Simulation summary

Q: What does r2SCAN+rVV10 give for GaB3N4 (Imm2) (pressurized to 3 GPa)?
A: The lattice parameter a is 2.637 Å, the lattice parameter b is 12.42 Å, the unit cell dimension c is 4.733 Å, the mass density is 3.388 g/cm³, the mean nearest-neighbour (NN) spacing is 1.498 Å and the average of the 3 shortest interatomic distances from the Ga site is 1.701 Å.

Q: What does PBEsol give for Na2TaNbO6 (R-3)?
A: The mass density is 5.860 g/cm³, the mean nearest-neighbour (NN) spacing is 2.059 Å, the lattice parameter a is 5.485 Å, the unit cell dimension c is 13.56 Å and the average of the 3 shortest interatomic distances from the Na site is 2.398 Å.

Task: estimate the PBEsol result for a freestanding sheet of CdBiSbTe4 (cell parameters taken from MnBiSbTe4).
Answer: conduction band minimum below the vacuum level 4.3 eV

Q: What does r2SCAN give for cubic ZrO2 (pressurized to 8 GPa)?
A: The frequency of the lowest Γ-point optical mode (negative values denote imaginary frequencies) is 274.9 1/cm.

Task: estimate the MACE-MPA-0 (machine-learned potential) result for ordered Ga0.5Al0.5Sb (F-43m).
Answer: isotropic aggregate V_P 4.260 km/s, transverse sound velocity v_t of the polycrystalline aggregate 2.331 km/s and Θ_D (elastic) 249.5 K

Task: estimate the PBE+D3 result for matlockite-type BaFI (P4/nmm) (uniaxial [100] strain of +1.6%, laterally clamped) (remark: doubtful).
Answer: harmonic average of the effective mass of holes over crystal directions 0.930 mₑ

Q: What does PET-MAD-S 1.6 (machine-learned potential) give for TiSi (Cmmm) (-1.6% uniaxial strain along [001]) (remark: without LO-TO splitting)?
A: The highest-frequency Γ mode without LO–TO splitting is 377 1/cm.

Q: What does PBEsol give for Li3Bi (P63/mmc) (+2.4% uniaxial deformation along [11-20]) (remark: doubtful)?
A: The static ε_r is 14.

Task: estimate the SevenNet-l3i5 (machine-learned potential) result for IrCu7 (P4/mmm) (-1.5% uniaxial deformation along [110]).
Answer: cell volume per atom 12 Å^3/atom

Task: estimate the PBE+U result for ScBi4Mn3O12 (C2).
Answer: net magnetic moment μ 0.6 μ_B/atom

Q: What does PBEsol give for a freestanding sheet of ZrSn3S8 (in-plane strain: -2.4%, biaxial)?
A: The ionization energy is 6.4 eV.

Q: What does PET-OMAD-S+D3(BJ) (machine-learned potential) give for FeGa3 (P42/mnm) (-1% biaxial strain parallel to (001))?
A: The cell volume per atom is 15 Å^3/atom.
In experiments on unstrained FeGa3 (P42/mnm), the volume is 16.12 Å³/atom (diffraction).

Task: estimate the PBE+D3(BJ) result for Mg4CuO5 (I4/m).
Answer: net magnetic moment μ 0.1 μ_B/atom

Task: estimate the PET-MAD-S 1.6 (machine-learned potential) result for Pt2Pd2GeSi (Cm) (+1.2% uniaxial strain along [010]) (remark: doubtful).
Answer: strain energy 0.923 meV atom⁻¹ and tension-positive uniaxial stress 1.511 GPa

Q: What does HSE06+D3(BJ) give for Mg4As2O9 (P-3c1) (-1.2% biaxial strain parallel to (0001))?
A: The theoretical band-gap energy is 5.1 eV.

Task: estimate the PBEsol result for YLu2F9 (P-3m1) (+1% uniaxial deformation along [11-20]) (remark: doubtful).
Answer: lattice parameter a 3.875 Å, unit cell dimension c 12.85 Å, mean nearest-neighbour (NN) spacing 2.206 Å, minimum distance from Lu to its nearest neighbors 2.132 Å and largest Lu–ligand distance in the first coordination shell 2.297 Å

Task: estimate the PBE+D3(BJ) result for TiSSe (P3m1).
Answer: mass density 4.543 g/cm³, mean nearest-neighbour (NN) spacing 2.450 Å, lattice parameter a 3.416 Å, unit cell dimension c 5.745 Å and average of the 6 shortest interatomic distances from the Ti site 2.476 Å

Q: What does PBE give for Lu12Ni6In (Im-3)?
A: The cell volume per atom is 22 Å^3/atom.

Q: What does SevenNet-l3i5 (machine-learned potential) give for ordered W0.75Mo0.25Ge0.25Si1.75 (Cm) (+2.4% biaxial strain parallel to (001))?
A: The cell volume per atom is 14 Å^3/atom.

Task: estimate the PBEsol result for ordered Cd0.4Zn0.6S (R3m) (+1.2% biaxial strain parallel to (0001)).
Answer: effective mass of electrons 0.14 mₑ

Task: estimate the PBEsol result for AgBiO2 (R-3m) (remark: without LO-TO splitting).
Answer: highest-frequency Γ mode without LO–TO splitting 553 1/cm

Task: estimate the r2SCAN result for V5CN4 (R-3m) (at 6 GPa).
Answer: theoretical band-gap energy 0.0 eV

Task: estimate the GFN1-xTB (tight binding) result for GeSi3 (P-4m2) (remark: without LO-TO splitting).
Answer: highest-frequency Γ mode without LO–TO splitting 435 1/cm
Experimentally, Si0.75Ge0.25 (diamond-type random alloy, Fd-3m) has a highest zone-centre phonon of 502 cm⁻¹ (film, 300 K, Raman scattering).

Q: What does PET-OMAD-S (machine-learned potential) give for Pt (Fm-3m) (+0.8% biaxial strain parallel to (001))?
A: The cell volume per atom is 15 Å^3/atom.
In the lab, unstrained Pt (Fm-3m) shows a volume of 15.08 Å³/atom (diffraction).

Task: estimate the PBEsol result for ordered AlP0.25As0.75 (Pm) (remark: without LO-TO splitting).
Answer: highest-frequency Γ mode without LO–TO splitting 407 1/cm

Q: What does LAK give for PdFe (P-6m2) (cell parameters taken from CoFe)?
A: The theoretical band-gap energy is 0.0 eV.

Task: estimate the PBE+D3(BJ) result for Ti3Se5Te (P3m1).
Answer: density of electronic states g(E) within roughly 0.2 eV on either side of the Fermi level 0.370 states/eV per atom

Task: estimate the PBE result for a freestanding sheet of TaSnSe4.
Answer: density of electronic states g(E) within roughly 0.2 eV on either side of the Fermi level 0.416 states/eV per atom

Task: estimate the SevenNet-0 (machine-learned potential) result for ordered K1.5Na0.5SeO3 (P-3).
Answer: frequency of the lowest Γ-point optical mode (negative values denote imaginary frequencies) 23.88 1/cm

Task: estimate the rSCAN result for Ti3Nb2N5 (R-3m).
Answer: cell volume per atom 10 Å^3/atom

Task: estimate the HSE06 result for Ga3Al4P7 (R3m) (29% unlike-species pairs, R3m ordering).
Answer: theoretical band-gap energy 2.2 eV

Q: What does PBE give for CoPt3Si4 (Pm) (shear strain of +3% between the [010] and [001] directions)?
A: The density of electronic states g(E) within roughly 0.2 eV on either side of the Fermi level is 0.290 states/eV per atom, the strain energy is 4.253 meV atom⁻¹ and the stress in shear is 3.095 GPa.